NbGe2 [Pnma] by HSE12 -> calculated bandgap 0.0 eV; vs lab value: NbGe2 (phase not stated): band gap = 0 eV (metallic, no gap)
Sr3Ag2Zn2As4 [P-3m1] by PET-MAD-S 1.6 (machine-learned potential) -> elastic modulus C44 26.06 GPa, Hill-averaged Poisson ratio 0.256, polycrystalline longitudinal sound velocity 4.124 km s⁻¹, transverse acoustic velocity vT in polycrystalline form 2.361 km s⁻¹, θD from the mean sound velocity 270.7 K
Ru2Mn [P-3m1] by HISS (remark: not the ground state) -> magnetic moment per atom 1.1 Bohr magnetons per atom
VWCr4 [Pmma] by DFT (PBEsol) -> density of electronic states g(E) within roughly 0.4 eV on either side of the Fermi level 1.296 states/eV per atom
YZn2Al [P63/mmc] by HSE06 hybrid DFT (remark: without LO-TO splitting) -> highest phonon wavenumber at q = 0 (without LO–TO splitting) 273 cm⁻¹
NbS2 [R-3m], uniaxial strain ε = +4.5% along [1-100] by rVV10 -> density of electronic states g(E) within roughly 0.2 eV on either side of the Fermi level 0.685 states/eV per atom, Fermi-surface average of vF 3.931 10⁵ m/s, E_strained − E_unstrained 15.46 meV per atom, stress along the uniaxial loading direction (positive for tension) 5.368 GPa
TaNiCo2 [P4/mmm] by r2SCAN meta-GGA -> calculated bandgap 0.0 eV
K2AlGaS4 [C2] by r2SCAN meta-GGA -> conduction-band effective mass 0.43 m_e
WSSe [P-6m2], biaxial ε∥ = -1%, (0001) plane by GW (G0W0 from PBE) -> calculated bandgap 1.4 eV; vs lab value: WSSe (P3m1): optical gap = 1.89 eV (film, 1 layer, 4 K, reflectance contrast and photoluminescence)
Pd2Cu2Sn [C2/m], biaxial ε∥ = +3%, (001) plane by r2SCAN meta-GGA -> cell volume per atom 15 A^3/atom
NaCN [R3m] by PET-OMat-S (machine-learned potential) -> E_form -0.2 eV per atom; vs lab value: NaCN (Fm-3m): formation enthalpy = -87.5 kJ/mol, or -0.302 eV/atom (298 K)
CrPt6Pb [P4/mmm] by WC -> density of electronic states g(E) within roughly 0.2 eV on either side of the Fermi level 1.086 states/eV per atom, electron spin polarization in an energy window around EF 55.30 %, max. atomic spin moment ms 2.523 μ_B, spin-orbit-induced magnetic anisotropy energy (positive for an easy axis) 0.469 meV per atom, MAE density (easy axis if positive) 4.800 MJ/m³, element-resolved orbital moment for the most magnetic element 0.210 μ_B